PdAuCu₂Sn₂ (Imma, #74) by PBEsol (remark: doubtful: two programs disagree under PBEsol) → reflectance at 589 nm 68.74 %, extinction coefficient at 589 nm 3.948, refractive index at 193 nm 1.005
Nb₆VPd(100) slab (I4/mmm, #139), 4.6 Å film by HSE06 → calculated band gap 0.00 eV
In₄Al₃PAs₆ (R3m, #160), Hg_In (site 1 of 4), 1 in 12 by r2SCAN+rVV10 (remark: doubtful) → net spin moment of the cell 0.354 μB, largest spin moment on one atom 0.045 μB
Mg₆AuBi₂(101̄0) slab (P6̄2m, #189), 19.8 Å film by HSE06 → density of states within about 0.2 eV of the Fermi level 0.131 states/eV per atom
WMo2Se3Te3, neutral Se-on-Te antisite (next to 2 Mo and 1 W) in a sheet, 27-atom cell by sX-LDA → calculated widest gap near the Fermi level 1.566 eV, calculated gap between filled and empty levels 1.566 eV
Cu17In2 (R-3m), Li substituting for Cu (14-fold site), 1 in 34 by r2SCAN+rVV10 → density of states within about 0.4 eV of the Fermi level 0.330 states/eV per atom
Fe₇Co (P4/mmm, #123), Cr_Fe (site 1 of 4), 1 in 28 by PBEsol (remark: doubtful) → lattice constant a 3.959 Å, lattice constant c 5.598 Å, mean distance from the doped site to its 8 nearest neighbours 2.422 Å, change in volume per atom 0.251 %
Cs₄HgP₂(112̄0) slab (R3̄m, #166), 15.3 Å film by PBEsol → ionization energy 2.34 eV
Ta3In (P4/mmm), (110) surface, 7.2 Å film by LDA → density of states within about 0.2 eV of the Fermi level 1.030 states/eV per atom
YZn2Al2 (I4/mmm) by PBEsol → bulk modulus 89 GPa
ScCoZn (P31m, #157), Ir_Co (next to 6 Sc and 3 Zn), 1 in 9 by PBEsol → density of states within about 0.4 eV of the Fermi level 0.734 states/eV per atom
RhTeBr (P2₁/m, #11), two-dimensional structure, 4 layers by HSE06+D3 → electron affinity 5.24 eV
Ba₂Ta₂O₇ (C2/m, #12), V_Ta×, 33-atom cell by optPBE-vdW → calculated gap between filled and empty levels 1.135 eV
MgRuCo2C (P4/mmm) by PBEsol → lattice constant a 3.773 Å, lattice constant c 3.976 Å
MgYCu (C2/m, #12), Cd_Mg, 1 in 12 by PET-OMAD-S (machine-learned potential) → substitution energy -0.41 eV
willemite (Zn₂SiO₄) by r2SCAN+D3(BJ) → volume 12.3 Å³ per atom; vs expt.: volume 12.42 Å³/atom (diffraction)
YRuP (P-62m), Au substituting for Ru, 1 in 9 by PBEsol → density of states within about 0.4 eV of the Fermi level 0.418 states/eV per atom
AgAuCuSn(112̄0) slab (P3m1, #156), 8.4 Å film by rev-vdW-DF2 → calculated band gap 0.00 eV
Mn₂CoAl (F4̄3m, #216), Ag_Mn (next to 4 Co and 4 Mn), 1 in 16 by PBEsol (remark: doubtful) → substitution energy 2.31 eV
MgHg3ZnTe5 (R3m), (11-20) surface, 6.8 Å film by r2SCAN+D3(BJ) → ionization energy 5.29 eV
MgY₃O (R3̄m, #166), Pb_Mg, 1 in 7 by LDA → density of states within about 0.4 eV of the Fermi level 0.631 states/eV per atom
LiNbFeSn (F4̄3m, #216) by r2SCAN → formation energy -0.11 eV per atom
Au3Ag2 (I4/mmm), (110) surface, 6.1 Å film by r2SCAN+SOC (remark: doubtful) → density of states within about 0.2 eV of the Fermi level 0.286 states/eV per atom
Tl₂Cr₂PbO₈ (R3̄m, #166) by DD-RSH-CAM → calculated widest gap near the Fermi level 3.948 eV, calculated gap between filled and empty levels 3.948 eV
ordered CdSe₀.₆Te₀.₄(010) slab (R3m, #160), 8.8 Å film by r2SCAN → surface energy 0.28 J/m²
NbNi₂ (P6₃/mmc, #194) by optB88-vdW → density of states within about 0.4 eV of the Fermi level 1.363 states/eV per atom
Mg₂HgO₃ (C2/m, #12) by MACE-MPA-0+D3(BJ) (machine-learned potential) → formation energy -1.96 eV per atom
Lu2ZrO5 (Cmcm), (001) surface, 16.1 Å film by HSE06 → calculated band gap 4.46 eV
Y₄BiTe₂S (Imma, #74) by SevenNet-0 (machine-learned potential) → highest zone-centre vibration of the computed cell 182.1 cm⁻¹
MgNi₄P₂ (P4₂/mnm, #136), Ni_Mg×, 28-atom cell by PBEsol → density of states within about 0.4 eV of the Fermi level 0.560 states/eV per atom
CaSiN₂ (Pna2₁, #33), O_N (site 1 of 2), 1 in 16 by BLYP (remark: doubtful: it includes the strain energy of another functional's geometry) → substitution energy -0.51 eV
CaY3 (P63/mmc), (0001) surface, 11.4 Å film by LDA (remark: doubtful: it includes the strain energy of another functional's geometry) → surface energy 1.08 J/m²